DFT results

We ran GGA-PBEsol on monoclinic Fe5 Pd3 Pt2 (P2/m) and found that its average distance from the Pt site to its 12 nearest neighbors is 2.660 Å.
When B-type gadolinia is calculated with SevenNet-l3i5 (machine-learned potential), the ΔE$_f$ is -3.5 eV atom⁻¹. In the lab, it shows a formation enthalpy of -1820 kJ/mol, or -3.772 eV/atom (powder, 298.15 K, assessed combustion calorimetry).